| Crystal | Space group | Case | Method | Remark | Result | experiment |
|---|---|---|---|---|---|---|
| LaLuAl2O6 | P-3m1 | +2.25% biaxial strain in the (11-20) plane, other dimensions held | HSE06@PBE | - | theoretical min. direct gap 5.196 eV | - |
| indium aluminum oxide InAlO₃ | R3m, no. 160 | - | PBE+D3(BJ) | doubtful | relative permittivity εr (electronic contribution, averaged over directions) 5.509; long-wavelength index of refraction (isotropic average) 2.347 | - |
| RuCo2NiSi8 | R3m | - | PET-OMAD-S (machine-learned potential) | - | volume per atom 13.1 Å³ per atom | - |
| intermetallic FePd₃Cu₃Al | P-4m2, no. 115 | - | PBEsol | - | calculated density 9.451 g cm⁻³; mean nearest-neighbour (NN) spacing 2.608 Å; cell length a 3.701 Å; cell length c 7.602 Å; average nearest-neighbor distance at the 12-coordinate Cu site 2.633 Å | - |
| cerium boride CeB₆ | Pm-3m, no. 221 | - | revPBE+U | - | magnetic moment per atom 0.11 μB/atom | - |
| intermetallic AuZn | P6₃/mmc, no. 194 | - | MACE-MPA-0 (machine-learned potential) | - | volume per atom 19.0 Å³ per atom | AuZn (Pm-3m): volume = 16.23 Å³/atom (diffraction) |
| Mn2Fe3Ni7 | Fmmm | -0.5% biaxial strain in the (001) plane | r²SCAN | - | magnetic moment per atom 1.70 μB/atom | - |
| AcN | P63mc | +0.75% biaxial strain in the (0001) plane | PBEsol | - | theoretical electronic band gap 0.00 eV | - |